At the mBJ level, zinc-blende InSb (space group F-43m) (-1.2% uniaxial strain along [001]) shows a computed smallest direct gap of 0.261 eV. Measurements on unstrained InSb (sphalerite, F-43m) find a band gap of 0.17 eV (300 K, direct). According to HSE06 hybrid DFT, rhombohedral WCd2MgO6 (space group R3) (on the lattice of MgZn2WO6) has a computed smallest direct gap of 4.527 eV. At the revTPSS level, monoclinic HfCaNa2Te4 (space group P2/m) (-1.6% biaxial strain in the (001) plane) shows a computed smallest direct gap of 0.172 eV. According to HSE06 hybrid DFT, orthorhombic Li5NBr2 (space group Immm) (+1.12% shear strain between [010] and [100]) has a computed smallest direct gap of 3.534 eV, an energy relative to the unstrained cell of 0.152 meV/atom and a shear stress of 0.256 GPa. At the r2SCAN+D3(BJ) level, trigonal GaCsSbH (space group P3m1) shows a computed smallest direct gap of 0.962 eV. At the HSE06 hybrid DFT level, trigonal Al2GaBP4 (space group P3m1) (+1.5% biaxial strain in the (0001) plane) shows a computed smallest direct gap of 1.429 eV. According to DSH, orthorhombic SnIr3Ti3Li3Si2 (space group Imm2) (+2.25% biaxial strain in the (100) plane, other dimensions held) has a computed smallest direct gap of 1.758 eV. At the HSE06 hybrid DFT level, ZnGa2STe2Se (space group P1) (-1.6% biaxial strain in the (100) plane) shows a computed smallest direct gap of 1.900 eV. According to HISS, GeSi2C3 (space group P3m1) has a computed smallest direct gap of 4.626 eV. At the HSE06+D3(BJ) level, triclinic Ga3K3SeS2Te3 (space group P1) (remark: doubtful) shows a computed smallest direct gap of 1.054 eV. At the DFT-LDA level, InGa2Al3N6 (space group P3m1) shows a computed smallest direct gap of 1.420 eV. According to HSE06 hybrid DFT, trigonal SnMo2S2Se4 (space group P3m1) has a computed smallest direct gap of 1.567 eV. According to DD-RSH-CAM, tetragonal lanthanum oxytelluride (La2O2Te) (space group I4/mmm) (+2.25% uniaxial strain along [110], other dimensions held) has a computed smallest direct gap of 3.177 eV. At the HSE06 hybrid DFT level, orthorhombic Al2Ga3InSb6 (space group Pmm2) shows a computed smallest direct gap of 0.893 eV. At the PBE0 level, rhombohedral Al2In2Sc3N7 (space group R-3m) (-1% biaxial strain in the (0001) plane) shows a computed smallest direct gap of 2.965 eV, an energy relative to the unstrained cell of 3.649 meV/atom and a mean in-plane stress, positive in tension of -5.526 GPa. At the DD-r2SCANH level, Cs2SnClBr5 (space group I4mm) (on the lattice of Cs2GeClBr5) shows a computed smallest direct gap of 4.181 eV. According to GW (G₀W₀@HSE06), rhombohedral AlInP2 (space group R3m) (+3% biaxial strain in the (11-20) plane, other dimensions held) has a computed smallest direct gap of 1.945 eV. As measured, Al0.5In0.5P (alloy, F-43m) has a smallest direct gap of 2.69 eV (film, 5 K). At the HSE06 hybrid DFT level, monoclinic YSr2SbO6 (space group C2/m) shows a computed smallest direct gap of 5.896 eV. According to PBE0, ScGa2AlN4 (space group P-42m) (-1.6% biaxial strain in the (100) plane) has a computed smallest direct gap of 4.873 eV. According to r2SCAN meta-GGA, In4Ga3P7 (space group R3m) (on the lattice of In4Ga3As7) has a computed smallest direct gap of 0.504 eV. At the HSE06 hybrid DFT level, trigonal Al2InScO6 (space group P-3m1) (at 4 GPa) shows a computed smallest direct gap of 5.034 eV. According to HSE06 hybrid DFT, tetragonal Al2CS (space group P-4m2) has a computed smallest direct gap of 2.292 eV. At the HSE06 hybrid DFT level, tetragonal ZnHg3S4 (space group I-42m) shows a computed smallest direct gap of 0.994 eV. According to r2SCANh, tetragonal CdMg2O3 (space group P42/mmc) (on the lattice of Mg2ZnO3) has a computed smallest direct gap of 2.565 eV.